DFT results

Within PET-OMAD-S (machine-learned potential), tetragonal PTO [P4mm] (remark: doubtful: it relaxed to a cell whose proportions differ from the given one's by over 8%; without LO-TO splitting) is found to have a highest-frequency Γ mode without LO–TO splitting of 640 1/cm. Measurements on it find a highest zone-centre phonon of 626.8 cm⁻¹ (tetragonal perovskite, ceramic, 300 K, unpolarised Raman).
CoPd3Fe2 [Amm2] was studied in EAM (force field) (remark: without LO-TO splitting), where its highest-frequency Γ mode without LO–TO splitting equals 238 1/cm.
Within CHGNet 0.3.0 (machine-learned potential), hcp cadmium ((10-10)-plane biaxial strain: -3%) (remark: without LO-TO splitting) is found to have a highest-frequency Γ mode without LO–TO splitting of 52 1/cm.
pyrite-type gold diantimonide was studied in DFT-r2SCAN (remark: without LO-TO splitting), where its highest-frequency Γ mode without LO–TO splitting equals 164 1/cm.
Within PET-MAD-S 1.6 (machine-learned potential), Ta2CSi [Pmmn] (remark: without LO-TO splitting) is found to have a highest-frequency Γ mode without LO–TO splitting of 719 1/cm.
beta-Si3N4 [P63/m] (started as P63/m) was studied in DFT-PBE (remark: without LO-TO splitting), where its highest-frequency Γ mode without LO–TO splitting equals 1029 1/cm. Experimentally, Si3N4 (P63/m) has a highest zone-centre phonon of 1047 cm⁻¹ (Raman).
SnCSi [C2/m] was studied in DFT (LDA) (remark: without LO-TO splitting), where its highest-frequency Γ mode without LO–TO splitting equals 1005 1/cm.
Hg6PAs [P-6m2] was studied in PET-OMAD-S (machine-learned potential) (remark: without LO-TO splitting), where its highest-frequency Γ mode without LO–TO splitting equals 143 1/cm.
Within vdW-DF-cx, InHf [Pm-3m] (remark: without LO-TO splitting) is found to have a highest-frequency Γ mode without LO–TO splitting of 150 1/cm.
Within MACE-MPA-0 (machine-learned potential), Os4RuPd [Cmme] (remark: without LO-TO splitting) is found to have a highest-frequency Γ mode without LO–TO splitting of 185 1/cm.
Within DFT-PBEsol, RuZrN2 [R-3m] ([0001]–[1-100] shear strain: +3.6%) (remark: without LO-TO splitting) is found to have a highest-frequency Γ mode without LO–TO splitting of 643 1/cm.
HgSiNP [P3m1] (uniaxial [11-20] strain of +1.5%, laterally clamped) was studied in PET-OMat-S (machine-learned potential) (remark: without LO-TO splitting), where its highest-frequency Γ mode without LO–TO splitting equals 920 1/cm.
Within MACE-MPA-0 (machine-learned potential), ScLaSi2O7 [C2] (remark: without LO-TO splitting) is found to have a highest-frequency Γ mode without LO–TO splitting of 940 1/cm.
Within DFT (LDA), an atomically thin sheet of molybdenum diselenide (remark: without LO-TO splitting) is found to have a highest-frequency Γ mode without LO–TO splitting of 361 1/cm.
tungsten disulfide [P6_3/mmc] was studied in PET-OMat-S+D3(BJ) (machine-learned potential) (remark: without LO-TO splitting), where its highest-frequency Γ mode without LO–TO splitting equals 436 1/cm. As measured, it has a highest zone-centre phonon of 438 cm⁻¹ (at 300 K, by infrared reflectance, on a pressed pellet).
Within PET-OMat-S (machine-learned potential), Ga2MgNaGe2 [P3m1] (remark: without LO-TO splitting) is found to have a highest-frequency Γ mode without LO–TO splitting of 192 1/cm.
defect chalcopyrite zinc indium selenide ((001) in-plane biaxial strain of +2%, no out-of-plane cell relaxation) was studied in DFT-PBE (remark: without LO-TO splitting), where its highest-frequency Γ mode without LO–TO splitting equals 192 1/cm.
An atomically thin sheet of W2SeTe3 (+3% in-plane uniaxial strain perpendicular to the shortest lattice vector, other dimensions fixed) was studied in DFT-PBE (remark: without LO-TO splitting), where its highest-frequency Γ mode without LO–TO splitting equals 257 1/cm.
Within DFT-PBEsol, Mg3HgF8 [C2/m] (remark: without LO-TO splitting) is found to have a highest-frequency Γ mode without LO–TO splitting of 494 1/cm.
An atomically thin sheet of indium monotelluride was studied in RPBE (remark: without LO-TO splitting), where its highest-frequency Γ mode without LO–TO splitting equals 188 1/cm.
Within DFT-PBEsol, an atomically thin sheet of GaIn3Se3S (ε_biax = -0.75% in plane) (remark: without LO-TO splitting) is found to have a highest-frequency Γ mode without LO–TO splitting of 302 1/cm.
NiW [P4/mmm] was studied in DFT-PBEsol (remark: without LO-TO splitting), where its highest-frequency Γ mode without LO–TO splitting equals 226 1/cm.
cubic Laves phase SrPd2 [Fd-3m] was studied in PET-MAD-S 1.6 (machine-learned potential) (remark: without LO-TO splitting), where its highest-frequency Γ mode without LO–TO splitting equals 216 1/cm.
Within PBEsol+D3(BJ)-ATM, zinc-blende indium arsenide (remark: without LO-TO splitting) is found to have a highest-frequency Γ mode without LO–TO splitting of 216 1/cm. In experiments on InAs (F-43m), the highest zone-centre phonon is 215 cm⁻¹ (polycrystal, far-infrared reflectivity).
defect chalcopyrite zinc aluminum selenide was studied in DFT-PBE (remark: without LO-TO splitting), where its highest-frequency Γ mode without LO–TO splitting equals 361 1/cm.
Within GFN1-xTB (tight binding), AsGa3N4 [P3m1] (remark: without LO-TO splitting) is found to have a highest-frequency Γ mode without LO–TO splitting of 544 1/cm.
TiTaSi2 [R-3m] was studied in PET-OMat-S (machine-learned potential) (remark: without LO-TO splitting), where its highest-frequency Γ mode without LO–TO splitting equals 376 1/cm.
Within MACE-MPA-0 (machine-learned potential), Ta2S5 [I4/mmm] (remark: without LO-TO splitting) is found to have a highest-frequency Γ mode without LO–TO splitting of 501 1/cm.
Within EAM (force field), Al11W2Ti3 [P4mm] (remark: without LO-TO splitting) is found to have a highest-frequency Γ mode without LO–TO splitting of 290 1/cm.
Within rev-vdW-DF2, SnNbS4 [P-6m2] (remark: without LO-TO splitting) is found to have a highest-frequency Γ mode without LO–TO splitting of 359 1/cm.
scandium dihydride [Fm-3m] (cell parameters taken from LuH2) was studied in SevenNet-l3i5 (machine-learned potential) (remark: without LO-TO splitting), where its highest-frequency Γ mode without LO–TO splitting equals 1124 1/cm.
Within PET-MAD-S 1.6 (machine-learned potential), zinc silicon nitride [R3m] (remark: without LO-TO splitting) is found to have a highest-frequency Γ mode without LO–TO splitting of 1014 1/cm.